Task: estimate the HSEsol result for Ag15MgCd8AlGe7Se32 in P1.
Answer: volume 25.8 Å³/atom

Q: What does r²SCAN give for Fe2B in Fddd?
A: The volume is 9.2 Å³/atom.
As measured, Fe2B (I4/mcm) has a volume of 9.24 Å³/atom (diffraction).

Q: What does r²SCAN give for BeGeN<sub>2</sub> in P-4m2, no. 115?
A: The volume is 9.2 Å³/atom.

Task: estimate the r2SCAN+rVV10 result for Sn<sub>5</sub>Ca<sub>2</sub>Te<sub>8</sub> in P4/mmm, no. 123.
Answer: volume 32.5 Å³/atom

Q: What does PBEsol give for Nb<sub>18</sub>Mg<sub>7</sub>O<sub>36</sub> in Pm, no. 6?
A: The volume is 11.6 Å³/atom.

Task: estimate the r²SCAN result for AlTa<sub>2</sub>C in R-3m, no. 166.
Answer: volume 14.5 Å³/atom

Q: What does r2SCAN+D4 give for LiOH·H<sub>2</sub>O in Pm, no. 6?
A: The volume is 7.4 Å³/atom.
Measurements on LiH3O2 (C2/m) find a volume of 7.59 Å³/atom (diffraction).

Q: What does r²SCAN give for Co<sub>8</sub>Mn<sub>3</sub>BaGe<sub>3</sub>As<sub>2</sub> in P-4m2, no. 115?
A: The volume is 14.6 Å³/atom.

Q: What does r²SCAN give for Ga<sub>7</sub>AgGd<sub>8</sub>O<sub>24</sub> in P2<sub>1</sub>/m, no. 11?
A: The volume is 11.5 Å³/atom.

Q: What does r²SCAN give for Al<sub>2</sub>NiFe in P4/mmm, no. 123?
A: The volume is 11.9 Å³/atom.

Task: estimate the r2SCAN+U result for TaCu<sub>16</sub>Y<sub>7</sub>O<sub>32</sub> in C2, no. 5.
Answer: volume 10.7 Å³/atom

Task: estimate the r²SCAN result for MgK<sub>2</sub>Ge in Cmcm, no. 63.
Answer: volume 34.8 Å³/atom